## Ni₂SiO₄ (Fd-3m)
PBE+U results
Ni spin moment: 1.72 μB
experiment: Ni2SiO4 (Pnma): ordered moment = 2.03 μB (for Ni, 2 K, neutron powder diffraction)

## zircon-type YVO₄
DFT-PBE results
length of lattice vector a: 7.191 Å
cell length c: 6.312 Å
experiment: a = 7.119, c = 6.293 Å (zircon type, X-ray diffraction)

## L12 LaPd₃
optB88-vdW results
cell volume per atom: 18.9 Å³/atom
experiment: volume = 18.89 Å³/atom (diffraction)

## spinel CdCr₂S₄ (Fd-3m)
HSE06+D3 results
remark: D3 may have made this false
length of lattice vector a: 10.147 Å
experiment: a = 10.247 Å (cubic spinel, 300 K, X-ray diffraction)

## pyrite-type NiS₂
optB88-vdW results
Ni spin moment: 0.64 μB
experiment: ordered moment = 1.17 μB (for Ni, 4.2 K, neutron powder diffraction)

## Co₂SiO₄ (Pnma)
optB88-vdW results
E_form: -1.71 eV atom⁻¹
experiment: formation enthalpy = -1411 kJ/mol (orthorhombic)

## scheelite-type PbMoO₄
B3LYP results
remark: without LO-TO splitting
highest optical phonon frequency at Γ: 898 1/cm
experiment: highest zone-centre phonon = 876 cm⁻¹ (tetragonal wulfenite, powder, Raman spectroscopy)

## BaMn2As2 (I4/mmm)
r²SCAN+D4 results
Mn spin moment: 3.92 μB
experiment: ordered moment = 3.88 μB (tetragonal ThCr2Si2-type, for Mn, 10 K, neutron powder diffraction)

## GdFeO3 (Pnma)
BEEF-vdW results
remark: in its own antiferromagnetic order
magnetic moment: 0.00 μ_B/atom
experiment: saturation moment per atom = 0.0098 μB (orthoferrite, in a saturating field, weak ferromagnetic moment of canted antiferromagnet)

## rock salt ZrC
optB88-vdW results
cell volume per atom: 13.1 Å³/atom
experiment: volume = 12.98 Å³/atom (298 K, diffraction)

## LuCo₃B₂ (P6/mmm)
DFT (r2SCAN) results
cell volume per atom: 10.4 Å³/atom
experiment: volume = 10.77 Å³/atom (diffraction)

## La₃CuGeSe₇ (P6₃)
HSE06+D3 results
calculated E_gap: 2.13 eV
experiment: band gap = 2.0 eV (hexagonal, approximate value)

## Nd₂Ti₂O₇ (P2₁), r2SCAN-D4 optimized structure
DFT (r2SCAN) results
remark: of the electrons alone, at long wavelengths
index of refraction (n): 2.26
optical anisotropy Δn: 0.101

## CsYZnSe₃ (Cmcm)
optB86b-vdW results
E_form: -1.48 eV atom⁻¹

## Pd₃Pb (Pm-3m)
r²SCAN, corrected for spin-orbit coupling results
E_form: -0.29 eV atom⁻¹
experiment: formation enthalpy = -118 kJ/mol (give or take 0.032, by direct synthesis calorimetry)

## YB6 (Pm-3m)
RPBE results
C33: 440 GPa
C44: 31.3 GPa
C66: 31.3 GPa

## LuFe2O4 (R-3m)
MS2 results
Fe spin moment: 3.49 μB

## PbVO₂(SeO₃)F (Pbca)
DFT-PBEsol results
length of lattice vector a: 8.159 Å
cell length c: 9.800 Å
experiment: a = 8.147, b = 13.026, c = 9.812 Å (293 K, diffraction, on the paper's own axes)

## fluorite-type SrCl2 (Fm-3m)
r²SCAN0 results
B0: 38 GPa
experiment: bulk modulus = 37.88 GPa (fluorite, single crystal, 300 K, adiabatic, resonance)

## chalcopyrite AgAlSe₂
rVV10 results
E_form: -0.59 eV atom⁻¹

## TmPt₂ (Fd-3m)
OFR2 results
E_form: -1.15 eV atom⁻¹

## antifluorite Rb₂O (Fm-3m)
DFT (r2SCAN) results
cell volume per atom: 25.7 Å³/atom
experiment: volume = 25.52 Å³/atom (diffraction)

## cubic Cs₂NaFeCl₆, cell and atomic positions from r²SCAN+U+rVV10
r²SCAN0 results
calculated direct gap Eg^dir: 4.34 eV
experiment: optical gap = 2.1 eV (roughly, at room temperature, by optical absorption and photoluminescence, on a single crystal)

## cubic CoO (Fm-3m)
HSEsol results
zone-center TO phonon frequency: 367 1/cm
experiment: zone-centre TO phonon = 347 cm⁻¹ (rock-salt, neutron scattering)